{"compound": "Al5Cu2Ag3", "space_group": "Cm", "method": "r2SCAN meta-GGA", "lattice constant a [Å]": 9.890, "lattice constant b [Å]": 2.870, "lattice parameter c [Å]": 10.77}
{"compound": "(100)-oriented Ga2Ni5Pt2 surface", "space_group": "C2/m", "system": "10.5-Å-thick slab", "method": "r2SCAN meta-GGA", "E_vac − EF [eV]": 4.53}
{"compound": "MoW4S7Se3", "space_group": "Cm", "system": "W_i^× center, relative to the pure elements, supercell of 30 atoms", "method": "SCAN+rVV10", "remark": "doubtful: it includes the strain energy of another functional's geometry", "energy of formation [eV]": 4.56}
{"compound": "zircon-type VLaO4", "system": "Ti_V center, sublattice concentration 1/6", "method": "vdW-DF-cx", "calculated largest Eg near the Fermi energy [eV]": 3.033, "calculated energy separation between the highest filled and lowest empty states [eV]": 0.000, "experiment": "VLaO4 (P21/c): optical gap 3.4 eV (roughly, from a Tauc plot that assumes an indirect gap, at room temperature, by diffuse reflectance, on a polycrystal)"}
{"compound": "LiKS", "space_group": "P63/mmc", "system": "Cl_S center, sublattice concentration 1/8", "method": "r²SCAN+D4", "substitution energy [eV]": 1.32}
{"compound": "MoTaS3Se", "space_group": "P3m1", "system": "Bi_Se center (next to 3 Ta), sublattice concentration 1/6", "method": "r²SCAN+D3(BJ)-ATM", "substitution energy [eV]": 2.01}
{"compound": "Cu2Si", "space_group": "P-62m", "method": "HISS", "calculated Eg [eV]": 0.00}
{"compound": "(110)-oriented CuAuPt4 surface", "space_group": "P4/mmm", "system": "9.8-Å-thick slab", "method": "r²SCAN+SOC", "γ_surf [J m-2]": 1.90}
{"compound": "Zr3Co4Ge2Si2", "space_group": "Immm", "system": "neutral Co-on-Ge antisite, 33-atom cell, from the pure elements", "method": "MS-B86bl", "remark": "doubtful: it includes the strain energy of another functional's geometry", "energy of formation [eV]": 2.00}
{"compound": "Au4Ag", "space_group": "C2/m", "system": "Cd substituting for Au, 1 in 24", "method": "PET-MAD-S 1.6 (machine-learned potential)", "substitution energy [eV]": -0.49}
{"compound": "(100)-oriented Zn2CdMgO4 surface", "space_group": "I-4m2", "system": "8.8-Å-thick slab", "method": "DFT (PBEsol)", "ionisation energy [eV]": 4.59}
{"compound": "ZrNiGe", "space_group": "P63mc", "method": "PET-OMat-S (machine-learned potential)", "remark": "without LO-TO splitting", "maximum zone-center phonon frequency (no LO-TO splitting) [cm^-1]": 251}
{"compound": "Au8Ag", "system": "(110) film, about 12 Å thick ({100} on the underlying cubic axes), with Pd for the outermost Au", "method": "HSE06 hybrid DFT", "average DOS within approximately ±0.2 eV of the Fermi level [states/eV per atom]": 0.331}
{"compound": "As2S2Se", "space_group": "P21/c", "system": "sheet, 2 layers", "method": "HSE06+D3", "electron effective mass m* [mₑ]": 0.96}
{"compound": "InZnAsTe", "space_group": "R3m", "system": "Bi_Te center, sublattice concentration 1/7", "method": "HSEsol", "largest single-site spin moment (m_max) [Bohr magnetons]": 0.141}
{"compound": "MoTi", "space_group": "Pm-3m", "method": "revTPSS", "average DOS within approximately ±0.4 eV of the Fermi level [states/eV per atom]": 1.535}
{"compound": "MoNiP", "space_group": "P-62m", "method": "BEEF-vdW", "cell volume per atom [Å3/atom]": 12.4, "experiment": "volume 12.24 Å³/atom (diffraction)"}
{"compound": "(100)-oriented NiZrHf2 surface", "space_group": "Pnma", "system": "8.8-Å-thick slab", "method": "WC", "E_vac − EF [eV]": 3.07}
{"compound": "Mo3MnV4", "space_group": "Im-3m", "method": "r2SCAN meta-GGA", "average DOS within approximately ±0.4 eV of the Fermi level [states/eV per atom]": 0.676, "energy of mixing ΔE_mix (reference states: VMo and VMn, both in space group Pm-3m) [meV/atom]": 45.12}
{"compound": "Al3Ga5As4Sb4", "space_group": "Cm", "system": "As_Sb^× center (site 3 of 4), 32-atom supercell", "method": "r2SCAN meta-GGA", "mean radial displacement of the defect's first coordination shell (positive outward) [Å]": -0.125, "maximum host-atom displacement [Å]": 0.146}
{"compound": "(10-10)-oriented TlRbI2 surface", "space_group": "R-3m", "system": "7.2-Å-thick slab", "method": "HSE06 hybrid DFT", "electron affinity χ [eV]": 1.74}
{"compound": "In4Se3S", "space_group": "Pm", "system": "sheet, number of layers: 2", "method": "HSE06+D3", "calculated Eg (direct) [eV]": 1.976}
{"compound": "Mg5Pt3", "space_group": "I4/mcm", "method": "PET-OMAD-S (machine-learned potential)", "formation energy per atom [eV atom⁻¹]": -0.68}
{"compound": "(100)-oriented Hg5S2Se2Te surface", "space_group": "I-4m2", "system": "4.3-Å-thick slab", "method": "DFT (PBEsol)", "electron affinity χ [eV]": 4.32}